Simulation summary

We ran HSE06 on Ga4SiGeTe2 (I-4) and found that its calculated band gap E_g is 1.31 eV. We ran LDA (VWN) on NbCrC2 (P4/mmm) and found that its calculated band gap E_g is 0.00 eV. We ran HSE06 on ZnSnS2 (Pmc21) (remark: doubtful) and found that its calculated band gap E_g is 0.48 eV. When BC8 elemental silicon (-1.2% uniaxial strain along [111]) is calculated with AM05, the calculated band gap E_g is 0.00 eV. Experimentally, unstrained Si (Ia-3) has a band gap of 0.03 eV (far-infrared transmission). When Br1 Li4 N1 (R-3m) is calculated with PBEsol, the calculated band gap E_g is 1.68 eV. When Cd4 Pb1 Se5 (Imm2) is calculated with HSE06, the calculated band gap E_g is 1.90 eV. We ran HSE06 on yttrium digermanate (Y2Ge2O7) (C2/m) (+1% biaxial strain in the (001) plane) and found that its calculated band gap E_g is 5.86 eV. When Ag2 Ge1 Mg1 Te4 (I-42m) is calculated with r2SCANh, the calculated band gap E_g is 0.87 eV.